Simulation summary

## ScInSe2 (P63/mmc, no. 194), +1% biaxial strain parallel to (0001)
evGW@r²SCAN results
theoretical bandgap: 0.67 eV

## CaMn2As2 (P-3m1), +3% biaxial strain in the (0001) plane
DFT-LDA results
remark: not the ground state
theoretical bandgap: 0.00 eV

## TiRhZn (P4mm, no. 99)
HISS results
theoretical bandgap: 0.00 eV

## Pd8B3C (P422, no. 89), lattice parameters set to Co8B3C values
PBEsol+SOC results
theoretical bandgap: 0.00 eV

## AgGaSe2O8 (C2/m), -2% biaxial strain in the (001) plane
HSE06 hybrid DFT results
theoretical bandgap: 3.40 eV

## TiV2Cr (P4/mmm)
N12-SX results
theoretical bandgap: 0.00 eV

## Ga5Sb3Se3 (Pmm2, no. 25), lattice parameters set to Al5Sb3Se3 values
HSE06 hybrid DFT results
theoretical bandgap: 0.77 eV

## BiScO3 (R3c, no. 161)
DFT (PBEsol) results
theoretical bandgap: 3.08 eV

## Mg6HfO8 (Fm-3m, no. 225), lattice parameters set to Mg6GeO8 values
DD-RSH-CAM+SOC results
theoretical bandgap: 8.82 eV

## InPt2Si2 (C2/m, no. 12)
r2SCAN meta-GGA results
theoretical bandgap: 0.00 eV

## Mg5CdZn2O8 (P4/mmm, no. 123), under 10 GPa
HSE06 hybrid DFT results
theoretical bandgap: 2.69 eV

## ordered VI0.25Br1.75 (P3m1, no. 156)
evGW0@r²SCAN results
remark: not the ground state
theoretical bandgap: 4.19 eV

## MgTa2Ti (P4/mmm, no. 123)
LAK results
theoretical bandgap: 0.00 eV

## CaAl2O4 (P21/m, no. 11), -1.6% biaxial strain parallel to (001)
r2SCAN meta-GGA results
theoretical bandgap: 5.47 eV

## ordered Ba0.375Sr0.625Pb2 (Pm, no. 6)
HSE06 hybrid DFT results
theoretical bandgap: 0.00 eV

## HfScCo (Ima2, no. 46)
HSE06 hybrid DFT results
theoretical bandgap: 0.00 eV

## Ni5Sn (Cmmm, no. 65)
r2SCAN meta-GGA results
theoretical bandgap: 0.00 eV

## CsGeSbBr6 (P312, no. 149), lattice parameters set to CsSnSbBr6 values
DFT (PBEsol) results
theoretical bandgap: 2.44 eV

## Ti3Mo2Si2C7 (R3m, no. 160), -0.75% biaxial strain parallel to (0001)
r2SCAN meta-GGA results
theoretical bandgap: 0.00 eV

## B4Al3NP6 (R3m, no. 160)
HSE06 hybrid DFT results
theoretical bandgap: 0.46 eV

## ZrCl3Br (Pmn21), on the lattice of SnCl3Br
B3LYP results
theoretical bandgap: 5.42 eV

## GaBiIn2S6 (Cm, no. 8)
HISS+SOC results
theoretical bandgap: 2.19 eV

## Ba2MgSe3 (Immm, no. 71)
revM06 results
theoretical bandgap: 4.17 eV

## Ruddlesden-Popper Ba2PbO4
HSE06 hybrid DFT results
theoretical bandgap: 2.43 eV
experiment: optical gap 1.45 eV (from a Tauc plot, at an unstated temperature, by diffuse reflectance, on a powder)